Compound; Space group; Case; Method; Remark; Result; experiment
ScRh3Co3P4; Pm; -3.6% uniaxial strain along [010]; DFT-PBEsol; -; mean atomic volume 12.3 A^3/atom; -
Ge4SSeTe2; #6; -; r2SCAN+rVV10; -; mean atomic volume 25.4 A^3/atom; -
ordered Zr0.5Ti0.5Se2; #115; -; DFT-PBE; -; mean atomic volume 23.0 A^3/atom; Zr0.5Ti0.5Se2 (P2/m): volume 23.13 Å³/atom (diffraction)
zincblende Si0.5Ge0.5; -; (110)-plane biaxial strain: +1.2%; GFN1-xTB (tight binding); -; calculated E_g 0.29 eV; Si0.5Ge0.5 (alloy, amorphous): optical gap 1.43 eV (film, hydrogenated a-Si,Ge:H, about 50 at.% Ge, magnetron sputtered, Tauc plot)
Cd5HgTe6; #12; pressurized to 1 GPa; DFT-PBE; -; "lattice parameter along the a axis 22.48 angstrom; unit cell dimension b 4.286 angstrom; length of lattice vector c 7.608 angstrom; density ρ 7.286 g/cm^3; ⟨d_NN⟩ 2.904 angstrom; smallest first-neighbour distance of tellurium 2.742 angstrom"; -
A15 Nb3Sn; #223; -; DFT-PBEsol; -; average DOS within approximately ±0.2 eV of the Fermi level 1.453 states/eV per atom; -
InGa3Te4; P3m1; -; DFT-HSE06; -; calculated direct band gap 0.822 eV; -
Ag2CuSn; #11; (001)-plane biaxial strain: +1.2%; DFT-PBE; -; mean in-plane stress σ_∥ (positive = tensile) 0.539 GPa; -
rock-salt InN; Fm-3m; -; MACE-MPA-0 (machine-learned potential); without LO-TO splitting; highest optical phonon frequency at Γ 212 cm⁻¹; InN (F-43m): highest zone-centre phonon 457 cm⁻¹ (film, Raman scattering)
Ti2NbMo3; Cmmm; +1.2% biaxial strain in the (001) plane; DFT-PBE; -; calculated E_g 0.00 eV; -
Ca2CoMoO6; #87; -; DFT-r2SCAN; -; calculated k-mesh bandgap (can be wider than the actual bandgap, values under 0.1 eV given as 0) 0.64 eV; -
ordered In0.75Al0.25P; #160; -; DFT-PBEsol; -; mean atomic volume 24.1 A^3/atom; -
zinc-blende ZnS; F-43m; -; DFT-PBE; -; calculated E_g 2.23 eV; band gap 3.7 eV (sphalerite, 0 K)
CuAlNBr; R3m; -; DFT-PBE; -; E_form 0.07 eV per atom; -
NaCaFeF6; #163; -; PBE+U; -; E_form -3.30 eV per atom; -
CaH2O2; -; nanosheet, ε_biax = +1.5% in plane; MACE-MPA-0 (machine-learned potential); without LO-TO splitting; highest optical phonon frequency at Γ 3814 cm⁻¹; -
BAl2P2As; #44; -; HSE06@PBE; -; calculated E_g 1.37 eV; -
Mn2CrCo; #25; -; DFT-PBE; -; "average DOS within approximately ±0.2 eV of the Fermi level 1.241 states/eV per atom; mean carrier speed at the Fermi energy 2.636 10⁵ m/s"; -
Sn2GeSiO8; #65; uniaxially strained by +1.5% along [010], zero transverse strain; DFT-PBEsol; -; "⟨d_NN⟩ 1.869 angstrom; smallest first-neighbour distance of tin 2.023 angstrom; longest Sn–X distance (X = first-shell neighbor) 2.114 angstrom"; -
MgTi2O5; Pmmn; -; DFT-PBE; -; E_form -2.88 eV per atom; MgTi2O5 (Cmcm): formation enthalpy -2509 kJ/mol (298 K, NIST-JANAF thermochemical tables)
CdI2-type NiO2; -; (0001)-plane biaxial strain: -0.5%; PBE+D3(BJ); doubtful; low-frequency dielectric constant 15.3; -
CaF2-type NiSi2; -; -; SevenNet-0 (machine-learned potential); without LO-TO splitting; highest optical phonon frequency at Γ 308 cm⁻¹; -
LaAl4; #139; -; revPBE; -; lowest q = 0 optical phonon frequency ν_opt (minus sign if imaginary) 111.0 cm⁻¹; -
Mg2GeSiN4; Pc; +0.75% uniaxial strain along [010]; DFT-PBE; -; mean atomic volume 11.5 A^3/atom; -
4H-SiC; P63mc; at 8 GPa; PBE0@PBE; -; calculated direct band gap 5.077 eV; SiC (cubic, F-43m) at ambient pressure: smallest direct gap 6.0 eV (300 K)
simple cubic Sn; -; -; DFT-PBEsol; doubtful; average DOS within approximately ±0.4 eV of the Fermi level 0.534 states/eV per atom; -
AgFeF4; #65; -; PBE+rVV10L+U; -; max. atomic spin moment m_s 4.436 μB; -
AgHgClBr; P3m1; -; DFT-PBEsol; -; "density ρ 5.889 g/cm^3; ⟨d_NN⟩ 2.637 angstrom; lattice parameter along the a axis 4.170 angstrom; length of lattice vector c 7.937 angstrom; mean bond length between the Hg site and its 4 nearest neighbours 2.883 angstrom"; -
HfN; #194; initial structure: P63/mmc; DFT-PBE; -; mean atomic volume 11.6 A^3/atom; HfN (Fm-3m): volume 11.53 Å³/atom (diffraction)
ordered Cd0.5Zn0.5Te; #156; -3% [11-20] uniaxial strain; bond-order (force field); -; mean atomic volume 30.3 A^3/atom; -
YGa2AlN4; #6; -; DFT-PBEsol; -; "smallest first-neighbour distance of nitrogen 1.837 angstrom; longest N–X distance (X = first-shell neighbor) 2.283 angstrom"; -
Pb2TiSnO6; Pmm2; +3.38% shear strain between [100] and [001]; MACE-MPA-0 (machine-learned potential); -; "elastic strain energy -0.511 meV/atom; τ 0.981 GPa"; -